compound	space group	method	V/N [Å3/atom]	lab value
CaCuF4	I4/mcm	r2SCAN+rVV10	12	volume = 12.43 Å³/atom (diffraction)
Li4NCl	R-3m	r²SCAN	12	-